Simulation summary

With HISS, we obtain for MgMn2Pt9 in P4/mmm a density of states within about 0.4 eV of the Fermi level of 0.436 states/eV per atom, a spin polarisation near the Fermi level of 6.95 % and a largest spin moment on one atom of 4.414 μB. In experiments on unstrained MgF2 (P42/mnm), the highest zone-centre phonon is 515 cm⁻¹ (polarized Raman scattering at room temperature). Calculations on rutile MgF2 in P42/mnm (-1% biaxial strain in the (001) plane) with CHGNet 0.3.0 (machine-learned potential) (remark: without LO-TO splitting) yield a highest zone-center phonon of 454 cm⁻¹. Calculations on SbGaO₃ in P4mm with MS2 yield a calculated smallest direct gap of 2.276 eV. With DFT (r2SCAN), we obtain for C₁₄H₁₈Br₂At₂N₂ in P1̄ a formation energy of -0.18 eV per atom. With rMGGAC, we obtain for Cs₂AlGaC₄O₁₂ in P1̄ an onset of strong absorption (10 per μm) of 6.341 eV, a reflectance at 589 nm of 5.789 %, a refractive index at 589 nm of 1.634, an extinction coefficient at 589 nm of 0.000, a refractive index at 193 nm of 1.981 and an extinction coefficient at 193 nm of 0.172. Measurements on unstrained NbC (Fm-3m) find a volume of 11.16 Å³/atom (diffraction). With DFT (PBEsol), we obtain for niobium monocarbide in P6̄m2 (+1.6% strain applied along the [0001] axis) a volume of 11.4 Å³ per atom. With DFT (LDA), we obtain for Rb₂HgSnSe₄ in I4̄2m (in the unit cell of K₂HgSnSe₄) an electron effective mass of 0.33 electron masses. With MS-B86bl, we obtain for Hf₄Ga₃Al in Pmm2 a volume of 18.6 Å³ per atom.